Computed values

AlGaAs2 [Cm, No. 8], neutral vacant arsenic site (site 2 of 4), under -0.8% of biaxial strain in the (100) plane ({0001} on the underlying hexagonal axes), 32-atom cell, from the pure elements
functional: PBE+D3(BJ)
remark: doubtful: it includes the strain energy of another functional's geometry
energy of formation: 3.44 eV

BiLiCl2Br2 [Cmmm, No. 65], sheet, 5 layers
functional: PBE0@PBE
computed direct gap E_g,dir: 4.462 eV

MnCrAl2O4Cl4 [Fmm2], sheet, 1 layer
functional: rVV10
nearest-neighbor distance averaged over all atoms: 2.050 Å
vertical height h between the lowest and highest atoms: 5.132 Å
a-axis length: 6.502 Å
lattice parameter b: 7.429 Å

SnCuAg2 [P21/m, No. 11]
functional: PET-MAD-S 1.6 (machine-learned potential)
lowest q = 0 optical phonon frequency ν_opt (minus sign if imaginary): 62.15 cm^-1

chalcopyrite ZnGeP2 [I-42d], (110) surface, 9.7 Å film
functional: optB86b-vdW
electron affinity (EA): 4.73 eV
measured: ZnGeP2 (I-42d): electron affinity 3.5 eV

KLiTaNbO6 [F-43m]
functional: GGA-PBEsol
ρ: 5.565 g/cm^3
nearest-neighbor distance averaged over all atoms: 2.142 Å
a-axis length: 7.918 Å
average nearest-neighbor distance around K (CN = 12): 2.799 Å
average nearest-neighbor distance around Li (CN = 12): 2.799 Å

ScAl3O6 [R3], Ge substituting for Sc, 1 in 4
functional: PBE0
computed width of the largest electronic gap close to E_F: 3.516 eV
computed HOMO-LUMO gap: 2.147 eV
net spin magnetization integrated over the cell: 1 Bohr magnetons
largest atomic spin magnetic moment: 0.353 Bohr magnetons

fcc Co
functional: r²SCAN+rVV10
DOS near E_F (about ±0.4 eV): 0.719 states/eV per atom
spin polarization around the Fermi energy: -68.55 %
largest atomic spin magnetic moment: 1.849 Bohr magnetons
measured: Co (cubic close-packed (fcc), nanocrystalline, Fm-3m): ordered moment 1.8 μB (film, 21.6 nm, for Co, 300 K, SQUID magnetometry)

layered perovskite Cs3Sb2Br9
functional: GGA-PBE
formation energy from the elements: -1.31 eV/atom

Cu [Fm-3m, No. 225], (111) face, 6.2 Å film
functional: GGA-PBEsol
remark: doubtful
DOS near E_F (about ±0.2 eV): 0.349 states/eV per atom

wurtzite GaP [P63mc, No. 186], (11-20) face, 7.6 Å film
functional: HSE06@PBE
E_vac − E_VBM: 5.96 eV
measured: GaP (F-43m): ionisation energy 5.86 eV

HfS2 [P63mc, No. 186], sheet, 2 layers
functional: PBE+D3(BJ)
computed VBM–CBM gap: 1.13 eV
measured: bulk HfS2 (phase not stated): band gap 2.0 eV (bulk)

MoWO5 [Amm2, No. 38]
functional: PET-OMat-S (machine-learned potential)
V/N: 14.1 A^3/atom

KRbY2Cd2As4 [Cm]
functional: GGA-PBEsol
average nearest-neighbor distance around Rb (CN = 17): 3.752 Å
average nearest-neighbor distance around K (CN = 17): 3.736 Å

tetragonal ZrO2, (100) face, 3.6 Å film
functional: GGA-PBEsol
E_surf: 0.95 J m-2
measured: ZrO2 (tetragonal, P42/nmc): mean surface energy 0.9 J/m² (powder, nanostructure, surface enthalpy, nanocrystalline, area from XRD crystallite size, oxide melt solution calorimetry)

C11b NbSi2 [I4/mmm, No. 139], (100) face, 6.6 Å film
functional: r²SCAN
DOS near E_F (about ±0.2 eV): 0.450 states/eV per atom

cubic InN
functional: AM05
bulk modulus B: 133 GPa
measured: InN (wurtzite, P63mc): bulk modulus 125.5 GPa (X-ray diffraction)

Sc2Ge2Te5 [P-3m1, No. 164], neutral tellurium antisite on the scandium site, 36-atom cell, from the pure elements
functional: PET-OMat-S (machine-learned potential)
remark: doubtful: it includes the strain energy of another functional's geometry
energy of formation: 2.78 eV

NbB2 [Cmmm]
functional: GGA-PBEsol
DOS near E_F (about ±0.4 eV): 0.324 states/eV per atom
directionally averaged bare plasma frequency: 8.512 eV
product of resistivity and electron mean free path, averaged over directions: 6.034 10⁻¹⁶ Ω m²

Ta2Ba2O7 [Imma, No. 74], neutral vacant barium site (4-fold site), 44-atom cell, from the pure elements
functional: SevenNet-0+D3(BJ) (machine-learned potential)
energy of formation: 7.53 eV

Ge3Si3N8 [Pm], Al substituting for Ge (site 3 of 3), 1 in 6
functional: r²SCAN
remark: doubtful: the moment doesn't fit the electron count, so bands are partly filled on this k-mesh
computed width of the largest electronic gap close to E_F: 3.391 eV
computed HOMO-LUMO gap: 0.000 eV

Al2NiCo [Cmcm, No. 63], (001) face, 6.1 Å film
functional: GGA-PBE
DOS near E_F (about ±0.2 eV): 0.576 states/eV per atom
largest atomic spin magnetic moment: 0.000 Bohr magnetons

Sn2AuIrZr2 [R3m, No. 160], (11-20) face, 11.3 Å film
functional: GGA-PBEsol
nearest-neighbor distance averaged over all atoms: 2.684 Å
separation of the film's two opposite outermost atomic planes: 9.530 Å
shortest interatomic distance: 2.553 Å

NaCl-type BaTe, neutral vacant tellurium site, 32-atom cell
functional: HSE
computed width of the largest electronic gap close to E_F: 1.239 eV
computed HOMO-LUMO gap: 0.000 eV
net spin magnetization integrated over the cell: 2 Bohr magnetons
largest atomic spin magnetic moment: 0.035 Bohr magnetons

rock-salt TiC [Fm-3m], (001) surface, 10.7 Å film
functional: GGA-PBEsol
E_surf: 1.88 J m-2
measured: TiC (Fm-3m): mean surface energy 1.19 J/m² (face)

GdCl3 [P63/m, No. 176], (0001) face, 4.0 Å film
functional: r²SCAN
E_vac − E_VBM: 8.55 eV

NbTaP4 [Cm, No. 8], neutral interstitial nitrogen atom, 36-atom cell
functional: GGA-PBEsol
computed HOMO-LUMO gap: 0.000 eV

antifluorite SnMg2 [Fm-3m, No. 225], (111) face, 11.7 Å film
functional: GGA-PBEsol
E_vac − E_VBM: 3.43 eV

Sb2OTe2 [C2/m, No. 12], sheet, 2 layers
functional: HSE
E_vac − E_VBM: 4.85 eV

TaBiBa2O6 [Pm, No. 6]
functional: GGA-PBE
a-axis length: 4.079 Å
lattice parameter b: 8.046 Å
cell length c: 5.571 Å

rutile MoO2, (001) face, 4.7 Å film
functional: RPBE
computed VBM–CBM gap: 0.00 eV

hcp Rh [P63/mmc]
functional: revPBE
DOS near E_F (about ±0.2 eV): 1.820 states/eV per atom